Simulation summary

r2SCAN+rVV10, at 300 K with vibrations run on AlSb finished: r2SCAN volume at room temperature including vibrational effects = 29.36 Å3/atom; vs measured: volume = 28.86 Å³/atom (diffraction)